Simulation summary

CsGaO2 (space group Fd-3m) | HSE (remark: doubtful: it includes the strain energy of another functional's geometry) | formation energy: -1.8 eV/atom
AlPd3SnNi (space group P-6m2) | RPA@r2SCAN (remark: doubtful: it includes the strain energy of another functional's geometry) | formation energy: -0.5 eV/atom
Ti4Zr2NbScAs4 (space group Amm2) | r²SCAN | formation energy: -1.0 eV/atom
TiSnSe3Te (space group Cm) | r2SCAN-L (remark: doubtful: it includes the strain energy of another functional's geometry) | formation energy: -0.7 eV/atom
PbMoO2 (space group P3m1) | MS-B86bl (remark: doubtful: it includes the strain energy of another functional's geometry) | formation energy: -0.9 eV/atom
Cu4AuHf (space group F-43m) | SG4 | formation energy: -0.3 eV/atom
Ti3Cu2O8 (space group C2/m) | GGA-PBEsol | formation energy: -2.3 eV/atom
VBaO2H (space group P4/mmm) | r²SCAN | formation energy: -2.2 eV/atom
Co3AlNi4 (space group P2/m) | r²SCAN (remark: doubtful: it includes the strain energy of another functional's geometry) | formation energy: -0.1 eV/atom
ordered Mo0.5W0.5Ge2 (space group F222) | SevenNet-l3i5 (machine-learned potential) | formation energy: 0.0 eV/atom
Nb2Ru3Sn2 (space group R3m) | GGA-PBEsol | formation energy: -0.3 eV/atom
Pt7W (space group Fm-3m) | BEEF-vdW | formation energy: -0.1 eV/atom
Al2Ti6O (space group P-3m1) | GGA-PBEsol | formation energy: -0.9 eV/atom
Rb2Al2PbSn (space group P4mm) | GGA-PBEsol | formation energy: -0.1 eV/atom
IrZnF6 (space group R-3) | HSE (remark: doubtful: it includes the strain energy of another functional's geometry) | formation energy: -1.9 eV/atom
HfSrN2O8 (space group P-3) | LDA (remark: doubtful: it includes the strain energy of another functional's geometry) | formation energy: -1.9 eV/atom
B2 quicklime | HSE (remark: doubtful: it includes the strain energy of another functional's geometry) | formation energy: -2.5 eV/atom [experiment: CaO (lime, Fm-3m): formation enthalpy -3.2911 eV/atom (298 K, calorimetry)]
CoYF5 (space group C2/c) | GGA-PBEsol | formation energy: -3.0 eV/atom
Ru2O2BrF3 (space group C2) | rev-vdW-DF2 | formation energy: -1.3 eV/atom
MgSrBa2S4 (space group P2/m) | PET-MAD-S 1.6+D3(BJ) (machine-learned potential) | formation energy: -2.3 eV/atom
Mg2IrRhZn4 (space group Amm2) | GGA-PBEsol | formation energy: -0.2 eV/atom
BiPbSe2F (space group P4/nmm) | HSE | formation energy: -1.0 eV/atom
semseyite (Pb9Sb8S21) | r²SCAN | formation energy: -0.5 eV/atom
MoSeTe (space group C2/m) | r2SCAN+rVV10 | formation energy: -0.3 eV/atom
AlIrY (space group P-62m) | HSE (remark: doubtful: it includes the strain energy of another functional's geometry) | formation energy: -1.0 eV/atom
HfSbTe4 (space group C2/m) | rev-vdW-DF2 | formation energy: -0.4 eV/atom
wurtzite-stannite CZGSe | GGA-PBEsol | formation energy: -0.3 eV/atom
PtAgNi2Al4 (space group Amm2) | r²SCAN | formation energy: -0.6 eV/atom
GaLaH6 (space group R-3m) | RPA@r2SCAN | formation energy: -0.1 eV/atom
ordered BaSn0.5Ge0.5O3 (space group P4/mmm) | optB86b-vdW | formation energy: -2.4 eV/atom
neptunium tetrabromide (NpBr4) (space group I4_1/amd) | SevenNet-0 (machine-learned potential) | formation energy: -1.4 eV/atom [experiment: NpBr4 (C2/m): formation enthalpy -773.3 kJ/mol (298.15 K, solution calorimetry in HCl)]
silver(I) fluoride (AgF), sheet | r²SCAN | formation energy: -1.0 eV/atom